First-principles data

compound & symmetry & case & experimental value & theory & remark & result \\
\hline
Bi2TeO6 & Cmce & at 6 GPa & - & DD-r²SCANH & - & calculated direct band gap 3.404 eV; median energy of optical transitions 8.985 eV \\
Ba$_3$O$_8$Pb$_5$ & I4mm & - & - & DFT-LDA & doubtful: it relaxed to a cell whose proportions differ from the given one's by over 8% & calculated direct band gap 1.716 eV \\
KCO$_2$H & Cmcm & under biaxial strain of +2% in the (100) plane, other dimensions fixed & - & r²SCANh & - & calculated direct band gap 5.816 eV; median energy of optical transitions 14.22 eV \\
Ag$_2$S$_3$SeSnSr & P1 & - & - & revM06 & - & calculated direct band gap 3.546 eV \\
RbTlAg2Te2 & P-3m1 & - & - & B3PW91 & - & calculated direct band gap 1.512 eV \\
InF3 & R-3c & -0.75% biaxial strain in the (0001) plane & unstrained InF3 (R-3c): band gap = 8.2 eV & PBE0@PBE & - & calculated direct band gap 7.156 eV \\
BeCdSiO4 & I-4 & on the lattice of BeCdGeO4 & - & evGW0@r²SCAN & - & calculated direct band gap 5.699 eV \\
AgCNSe & Pnnm & biaxial ε$_∥$ = +2.4%, (010) plane & - & HSE12 & - & calculated direct band gap 3.436 eV \\
B5PAs3Sb & R3m & +1% biaxial strain in the (0001) plane, other dimensions held & - & HSE06 hybrid DFT & - & calculated direct band gap 2.138 eV \\
cubic CdCl$_3$Cs & - & - & CdCl3Cs (P63/mmc): optical gap = 4.75 eV (optical absorption) & HSE06+D3(BJ) & - & calculated direct band gap 3.717 eV \\
BaBiSbO6 & P312 & on the lattice of BaBiAsO6 & - & HSE06 hybrid DFT & - & calculated direct band gap 4.107 eV \\
Mg$_2$O$_6$SbY & R3 & - & - & TASK & - & calculated direct band gap 5.690 eV \\
zircon O$_4$ScV & - & uniaxial strain ∥ [001]: -2.4% & unstrained O4ScV (I41/amd): optical gap = 3.49 eV (77 K, lowest band of the luminescence excitation spectrum) & HSE06 hybrid DFT & - & calculated direct band gap 4.345 eV; median energy of optical transitions 8.653 eV; energy relative to the unstrained structure 5.879 meV per atom; uniaxial stress (tension positive) -6.771 GPa \\
C$_3$H$_5$NTe$_2$ & P-1 & - & - & PBEsol0 & - & calculated direct band gap 3.565 eV \\
Al$_2$O$_3$ & P6$_3$/mmc & - & Al2O3 (hR10, R-3c): band gap = 8.7 eV (ceramic, >99% purity); Al2O3 (phase not stated): shear modulus = 153 GPa (ceramic); Al2O3 (rhombohedral, R-3c): Young's modulus = 400 GPa (ceramic, 293 K) & LC-ωPBE & - & calculated direct band gap 11.95 eV; polycrystalline shear modulus in the Voigt-Reuss-Hill approximation 126.1 GPa; Young's modulus (Voigt–Reuss–Hill average) 322.4 GPa; elastic modulus C$_{11}$ 415.2 GPa; elastic modulus C$_{12}$ 238.7 GPa; elastic modulus C$_{13}$ 114.1 GPa \\
ClF$_3$H$_2$Na$_6$ & Cm & - & - & HSE06 hybrid DFT & - & calculated direct band gap 5.020 eV; polycrystalline shear modulus in the Voigt-Reuss-Hill approximation 20.50 GPa; Young's modulus (Voigt–Reuss–Hill average) 50.71 GPa; Poisson's ratio from the Hill-averaged bulk and shear moduli 0.236; longitudinal wave velocity of the polycrystalline aggregate 5.209 km s⁻¹; transverse acoustic velocity v$_T$ in polycrystalline form 3.060 km s⁻¹ \\
Be2SnGePAs3 & P1 & - & - & HSE06 hybrid DFT & - & calculated direct band gap 1.637 eV; reciprocal of the direction-averaged inverse hole effective mass 0.205 mₑ \\
Ge$_3$SrTe$_4$ & Pm & lattice fixed to that of BaGe$_3$Te$_4$ & - & HSE06 hybrid DFT & - & calculated direct band gap 0.953 eV; median energy of optical transitions 3.170 eV \\
LaN$_2$OTa & Fmmm & biaxial ε$_∥$ = +1.5%, (001) plane & unstrained LaN2OTa (alloy, Imma): band gap = 2.0 eV (optical measurement) & HSE06 hybrid DFT & - & calculated direct band gap 1.550 eV; reciprocal of the direction-averaged inverse hole effective mass 1.780 mₑ; energy relative to the unstrained structure 7.363 meV per atom; avg. in-plane stress (+ = tension) 6.152 GPa \\
F$_4$SrZn & I4$_1$/a & biaxial ε$_∥$ = +1.5%, (100) plane & - & HSE06 hybrid DFT & - & calculated direct band gap 7.531 eV; median energy of optical transitions 16.16 eV \\
β-V2O5 & P21/m & +2% biaxial strain in the (001) plane & unstrained V2O5 (Pmmn): smallest direct gap = 2.3 eV (powder, diffuse reflectance) & rSCAN & - & calculated direct band gap 1.955 eV \\
14H-SiC & P3m1 & - & SiC (3C, F-43m): smallest direct gap = 6.0 eV (298 K) & DSH & - & calculated direct band gap 4.216 eV \\
Hg$_6$PbTe$_7$ & R3m & - & - & HSE06 hybrid DFT & - & calculated direct band gap 0.340 eV \\
F$_8$Na$_3$Ta & C2/c & biaxial ε$_∥$ = +2%, (100) plane & - & GW (G0W0 from PBE) & - & calculated direct band gap 9.069 eV \\
GaSe$_5$SrTa & C2/c & - & - & B1WC & - & calculated direct band gap 0.253 eV \\
CuCNS & P63mc & +2.25% shear strain between [0001] and [11-20] & CuCNS (rhombohedral beta-CuCNS, R3m): smallest direct gap = 3.84 eV (film, UV-vis absorption) & DD-r²SCANH & - & calculated direct band gap 4.206 eV \\
Al$_4$B$_3$P$_7$ & Imm2 & - & - & LMBJ & - & calculated direct band gap 1.627 eV \\
C$_2$H$_6$Te$_2$ & P2$_1$2$_1$2$_1$ & - & - & rVV10 & - & calculated direct band gap 1.993 eV \\
Al$_3$BInN$_5$ & Cm & - & - & HSE06 hybrid DFT & - & calculated direct band gap 3.498 eV; reciprocal of the direction-averaged inverse hole effective mass 0.930 mₑ \\
Br$_2$Cl$_4$Hf$_3$ & P3m1 & - & - & GW (G0W0 from HSE06) & - & calculated direct band gap 2.423 eV \\
Ga4AlSb2As3 & Imm2 & - & - & GW (G0W0 from HSE06) & - & calculated direct band gap 1.345 eV \\
KNaO$_2$Zn & C2/m & - & - & r2SCAN meta-GGA & - & calculated direct band gap 2.053 eV \\